First-principles data

When KAs4O6Br in P6/mmm, hexagonal is calculated with HSE, the atomic volume is 18.5 Å³ per atom. Experiment gives it a volume of 17.86 Å³/atom (diffraction).
When YAu2Ge2 in I4/mmm, tetragonal is calculated with PET-OMat-S (machine-learned potential), the atomic volume is 20.3 Å³ per atom.
We ran DFT-LDA on Ca3Cd2Al in P4/mmm, tetragonal and found that its atomic volume is 24.6 Å³ per atom.
We ran r²SCAN on Sc4AlGa3 in Cm and found that its atomic volume is 19.7 Å³ per atom.
When GaAl2P2Sb in Imm2 is calculated with r2SCAN+rVV10, the atomic volume is 22.9 Å³ per atom.
We ran PET-MAD-S 1.6 (machine-learned potential) on cubic cadmium peroxide in Pa-3, cubic and found that its atomic volume is 12.5 Å³ per atom.
We ran rev-vdW-DF2 on L12 FePd3 in Pm-3m (at 10 GPa) and found that its atomic volume is 13.7 Å³ per atom.
When Ba2SrCa in Imm2, orthorhombic is calculated with r²SCAN, the atomic volume is 56.1 Å³ per atom.